Computed values

- MgN2Zr (R-3m): PBEsol elastic constant C33 348.0 GPa, elastic constant C44 98.47 GPa, Poisson's ratio (Hill average) 0.217, longitudinal speed of sound in a polycrystal 8.309 km/s, transverse speed of sound in a polycrystal 4.995 km/s, elastic Debye temperature 732.7 K
- Hg4SeTe3 (P-43m): Stillinger-Weber (force field) (remark: without LO-TO splitting) top optical phonon 198 cm-1
- chalcopyrite zinc germanium phosphide, +1.5% strain applied along the [001] axis: WC hole mass (harmonic mean over directions) 0.182 m_e, energy relative to the unstrained cell 1.264 meV/atom, uniaxial stress, positive in tension 1.404 GPa; vs lab value: unstrained ZnGeP2 (chalcopyrite, I-42d): hole mass = 0.5 m_e
- Hf3MoS8 (P-3m1): rVV10 energy of formation -1.40 eV/atom
- Fe6Ga6Lu (Immm): PBE net moment 0.83 μB/atom
- NiSi2 (nickel disilicide) (Fm-3m), (001) biaxial strain, ε = +3%: PBE lowest optical phonon at the zone centre (negative if imaginary) 274.4 cm⁻¹
- GaN (gallium nitride) (P-6m2): rev-vdW-DF2 (remark: without LO-TO splitting) top optical phonon 712 cm-1; vs lab value: GaN (F-43m): highest zone-centre phonon = 552 cm⁻¹
- Ba3O9TaTi2 (P4/mmm), external pressure of 3 GPa: r2SCAN change in volume -1.644 %